Computed values

Crystal & Symmetry & System & Theory & Cell volume per atom [Å3/atom] & lab value \\
\hline
SrZnO2 & Pnma & at 4 GPa & DFT-r2SCAN & 13.2 & SrZnO2 (Pnma) at ambient pressure: volume 13.90 Å³/atom (diffraction) \\
Ni2AuIn & P4/mmm & - & DFT (LDA) & 13.8 & - \\
silicon carbide & P3m1 & -1.5% biaxial strain in the (11-20) plane & DFT-r2SCAN & 10.1 & unstrained SiC (R3m): volume 10.35 Å³/atom (diffraction) \\
Co2Al2Si & P-3m1 & +2% uniaxial strain along [0001] & DFT-r2SCAN & 12.8 & - \\